DFT results

Q: What does HSE06 give for Cd2 In1 O6 Sb1 in No. 146 (+2.25% uniaxial strain along [0001])?
A: The electron effective mass m* is 0.21 m0.

Q: What does r2SCAN give for AgSbSe in Pnma (-1.6% uniaxial strain along [001])?
A: The V/N is 29.4 Å³/atom.

Q: What does PBEsol give for MgWN2 in P63/mmc (+2% biaxial strain in the (0001) plane, other dimensions held)?
A: The harmonic average of the effective mass of holes over crystal directions is 0.359 m0, the strain energy per atom is 16.87 meV per atom and the mean biaxial stress (tension positive) is 14.21 GPa.

Task: estimate the r²SCAN+D3(BJ) result for C₈H₆P₂O₂Te₄ in No. 2 (at 1.5 GPa).
Answer: density 3.717 g/cm^3, avg. NN distance rNN 1.438 Å and average distance from the P site to its 3 nearest neighbors 1.783 Å

Task: estimate the HSE06+BSE result for As2 O7 Sn1 in No. 176.
Answer: ground-state direct-exciton binding energy 0.680 eV and BSE refractive index at 589 nm 1.802

Task: estimate the PBEsol result for Ni3 Pt1 S6 in No. 148 (R-3 order with 12% unlike pairs).
Answer: V/N 15.1 Å³/atom

Q: What does PBEsol give for C2 Cr1 Mo3 N2 in No. 156?
A: The E_f is -0.38 eV per atom.

Q: What does MACE-MPA-0 (machine-learned potential) give for S7 Se1 V2 Zr2 in No. 8?
A: The B0 is 37 GPa.

Task: estimate the LDA result for Ba1 Ge1 S4 Sr1 in No. 11 (-0.8% uniaxial strain along [100]).
Answer: calculated VBM–CBM gap 2.41 eV

Q: What does PBEsol give for LaMnSiN in P4/nmm (no spin)?
A: The V/N is 15.1 Å³/atom.

Task: estimate the BEEF-vdW result for P1 S1 U1 in No. 129.
Answer: density of states N(E) averaged over approximately EF ± 0.2 eV 1.453 states/eV per atom, electron spin polarization in an energy window around EF 84.29 % and highest spin moment of any atom 2.331 μB
Experimentally, it has an ordered moment of 1.6 μB (ZrSiS type, for U).

Task: estimate the TPSSh result for Mo2O2ICl7 in P1 (+0.75% biaxial strain in the (100) plane).
Answer: calculated Eg^dir 1.206 eV

Task: estimate the BEEF-vdW result for Hg6 Pb1 Te7 in No. 160 (remark: doubtful: it includes the strain energy of another functional's geometry).
Answer: E_f -0.04 eV per atom

Task: estimate the SevenNet-0 (machine-learned potential) result for cubic lanthanum aluminate.
Answer: V/N 11.1 Å³/atom
In the lab, LaAlO3 (Pm-3m) shows a volume of 11.11 Å³/atom (diffraction).

Q: What does PBEsol give for Co4IrRhSi2 in P-4m2?
A: The V/N is 11.6 Å³/atom.

Q: What does HSE06 give for Ag2 Ga2 S5 Zn1 in No. 8 (-1.5% biaxial strain in the (001) plane, other dimensions held)?
A: The calculated VBM–CBM gap is 1.80 eV.

Task: estimate the r2SCAN result for Fe2 Pt1 in No. 164 (at 5 GPa).
Answer: magnetization M 2.19 μB/atom

Q: What does PBEsol give for Al4 Cu1 Ir3 in No. 123?
A: The density of states N(E) averaged over approximately EF ± 0.4 eV is 0.220 states/eV per atom.

Task: estimate the SevenNet-0 (machine-learned potential) result for Ge2 Nb3 Si1 V3 in No. 189.
Answer: Voigt–Reuss–Hill shear modulus 39.51 GPa, Young's modulus (Voigt–Reuss–Hill average) 109.8 GPa, elastic constant C11 230.8 GPa, elastic constant C12 138.5 GPa, elastic constant C13 149.0 GPa and elastic constant C33 169.6 GPa

Task: estimate the LDA result for Cu3 W1 in No. 123.
Answer: density of states N(E) averaged over approximately EF ± 0.2 eV 0.531 states/eV per atom and average vF 5.185 10⁵ m/s

Task: estimate the vdW-DF2 result for magnesium boron nitride (Mg₃BN₃) in No. 123.
Answer: electron effective mass m* 0.25 m0

Task: estimate the r²SCAN+D3(BJ) result for C₈H₈OS₂ in No. 2 (+1% biaxial strain in the (001) plane).
Answer: longest C bond length in the first coordination shell 1.504 Å and lattice strain perpendicular to the (001) planes -0.395 %

Task: estimate the r2SCAN result for Pb3 S1 Sn3 Te5 in No. 8.
Answer: a 23.73 Å, b 4.509 Å, cell length c 7.802 Å, density 6.915 g/cm^3, avg. NN distance rNN 2.986 Å and angle β between the conventional lattice vectors a and c 108.5 °

Task: estimate the r2SCAN result for C4 O1 Zr5 in No. 166.
Answer: V/N 12.9 Å³/atom

Q: What does SG4 give for NbS in P-6m2?
A: The calculated VBM–CBM gap is 0.00 eV.

Q: What does B3LYP give for Ac1 Fe1 H6 Li1 in No. 156 (-1.5% uniaxial strain along [0001], other dimensions held)?
A: The calculated Eg^dir is 3.118 eV.

Q: What does rVV10 give for C₁₄H₁₈Au₂Cl₄N₂ in No. 12 (remark: doubtful)?
A: The electron effective mass m* is 1.27 m0.

Task: estimate the r2SCAN result for C4 Cu4 Lu3 Y1 in No. 65.
Answer: E_f -0.32 eV per atom

Task: estimate the SevenNet-0 (machine-learned potential) result for Pd1 Zr3 in No. 223.
Answer: V/N 20.5 Å³/atom

Task: estimate the PBEsol result for Ca2 O8 Si3 in No. 12.
Answer: electron effective mass m* 0.48 m0

Q: What does PBEsol give for Mo1 O12 Y6 in No. 148 (remark: doubtful)?
A: The electron effective mass m* is 3.36 m0.

Task: estimate the HSE06 result for C1 O1 V2 in No. 194.
Answer: lowest ω_opt(Γ) (< 0 if imaginary) 88.09 1/cm